Computed values

| formula | symmetry | functional | calculated band gap [eV] | observed |
|---|---|---|---|---|
| TiSn4Ge3O12 | R-3, no. 148 | DD-RSH-CAM with spin-orbit coupling | 3.45 | - |
| Ag2Cd2P3S9 | C2, no. 5 | hybrid DFT (HSE06) | 2.83 | - |
| K4Zn3H2F8 | I4/mmm | hybrid DFT (HSE06) | 5.50 | - |
| Cs8Ta8Si8PoS39 | P1, no. 1 | HSEsol | 1.45 | - |
| LiCuSiS3 | Cc, no. 9 | hybrid DFT (HSE06) | 3.15 | - |
| Mg30HgZnSe31 | P4mm, no. 99 | hybrid DFT (HSE06) | 2.59 | - |
| InClF2 | Imma | r2SCAN+rVV10 | 2.26 | - |
| Bi3SbS6 | P21/m | r2SCAN+rVV10 | 1.47 | - |
| Sr2NiBi | Pnma, no. 62 | DFT (PBEsol) | 0.00 | - |
| CaTh2N3F | R-3m, no. 166 | hybrid DFT (HSE06) | 2.24 | - |
| Cs2Sc4O7 | C2/m, no. 12 | r2SCAN+rVV10 | 4.31 | - |
| LiRuZnSb | F-43m, no. 216 | r2SCAN+rVV10 | 0.00 | - |
| Fe2AlB2 | Cmmm | DFT (r2SCAN) | 0.00 | band gap 0 eV (metallic, no gap) |
| Mg15Hf16OsN32 | P-4m2, no. 115 | r2SCANh | 1.70 | - |
| Pb12Ti11TcO35F | Fmm2, no. 42 | DFT (r2SCAN) | 1.40 | - |
| BeGaAlSbAsTe | P3m1 | G0W0 with spin-orbit coupling | 1.19 | - |
| MgZnAs2 | Pca21 | hybrid DFT (HSE06) | 1.29 | - |
| ScAl7O12 | R-3, no. 148 | hybrid DFT (HSE06) | 6.42 | - |
| BaCu2O4 | C2/m | hybrid DFT (HSE06) | 2.87 | - |
| Y7CdGa16 | Amm2, no. 38 | DFT (r2SCAN) | 0.00 | - |
| LiHgSi3B3O12 | P-1 | hybrid DFT (HSE06) | 5.25 | - |
| Ca6Zn2As2Se5 | R-3m | r2SCAN+rVV10 | 1.21 | - |
| Cu2GaAlTe4 | Pmn2_1, no. 31 | hybrid DFT (HSE06) | 1.25 | Cu2GaAlTe4 (alloy, I-42d): band gap 1.42 eV (nanostructure) |
| MnVO4 | C2/c, no. 15 | r2SCAN+U | 1.40 | - |
| Ra2MgWO6 | Fm-3m | DFT (r2SCAN) | 3.35 | - |
| Pb31TeSe32 | C2/m | HSEsol | 0.29 | - |
| MgNi2As2 | I4/mmm, no. 139 | hybrid DFT (HSE06) | 0.00 | - |
| ZnAu2O4 | Fddd | hybrid DFT (HSE06) | 2.52 | - |
| Be2Si2C3 | P4_2/nmc, no. 137 | hybrid DFT (HSE06) | 1.59 | - |
| delafossite AgFeO2 | R-3m, no. 166 | r2SCAN+U | 1.57 | optical gap 1.82 eV (3-layer polytype, powder, diffuse reflectance) |
| Cr2Si | I4/mcm | DFT (r2SCAN) | 0.00 | - |
| Cs2MgGeCl6 | Amm2, no. 38 | hybrid DFT (HSE06) | 3.10 | - |